SrPtZn (space group Ima2) / RPBE (remark: doubtful: it includes the strain energy of another functional's geometry) / formation energy: -0.56 eV per atom
α-quartz SiO2 (space group P3221) / non-SCC DFTB (tight binding) / volume: 12.3 Å³ per atom; vs measured: volume 12.58 Å³/atom (298 K, diffraction)
In6TeSe2S3 (space group Cm), -3.6% uniaxial strain along [100] / r²SCAN+D3(BJ) / electron effective mass: 0.14 electron masses
Ir4CoCu4Al7 (space group Cmm2), -2.25% biaxial strain in the (100) plane / MACE-MPA-0 (machine-learned potential) / energy relative to the unstrained cell: 14.83 meV/atom / mean in-plane stress, positive in tension: -8.020 GPa
lanthanum monosulfide (space group Fm-3m), fixed LaSe cell / DFT (PBE) / density of states within about 0.2 eV of the Fermi level: 0.565 states/eV per atom / mean Fermi velocity: 7.452 10⁵ m/s / shear modulus (Hill average): 27.50 GPa / Young's modulus (Hill average): 69.09 GPa / elastic constant C11: 108.5 GPa / elastic constant C12: 16.57 GPa
LaYAl2O6 (space group R32), +2.4% (0001) biaxial strain, out-of-plane dimension fixed / DFT (PBEsol) / mean distance to the nearest neighbour: 2.017 Å / shortest distance from Al to its first shell of neighbours: 1.921 Å / longest distance from Al to its first shell of neighbours: 1.948 Å
tungsten trioxide (space group P4/nmm) / LAK / shear modulus (Hill average): 91.19 GPa / Young's modulus (Hill average): 228.9 GPa / energy relative to the Pm-3m structure: -44.61 meV/atom
YN (space group P63/mmc), started as NiAs type / PET-MAD-S 1.6 (machine-learned potential) / volume: 15.0 Å³ per atom; vs measured: YN (Fm-3m): volume 14.50 Å³/atom (diffraction)
B5N4P (space group R3m) / DFT (PBE) / volume: 7.0 Å³ per atom
CoFe (space group Pm-3m) / DFT (PBEsol) / largest spin moment on one atom: 2.683 μB; vs measured: ordered moment 2.8 μB (for Fe, ordered alloy, approximate, neutron diffraction and magnetization)
rock-salt potassium hydride / DFT (PBEsol) / bulk modulus: 15 GPa; vs measured: bulk modulus 15.6 GPa (powder, high-pressure X-ray diffraction)
ZrSnSe4, two-dimensional structure / DFT (r2SCAN) / lowest optical phonon at the zone centre (negative if imaginary): 28.48 cm⁻¹
Cd2Hg3Se2Te3 (space group Imm2), -1.5% biaxial strain in the (001) plane / DFT (PBEsol) / theoretical band gap: 0.00 eV
Sr2NbInO6 (space group Fm-3m) / HSE06@PBE / theoretical smallest direct gap: 5.631 eV
Co3Se4 (space group C2/m) / DFT (r2SCAN) / magnetic moment: 0.23 μB per atom
Sc2InGaO6 (space group R3) / DFT (PBE) / electron effective mass: 0.43 electron masses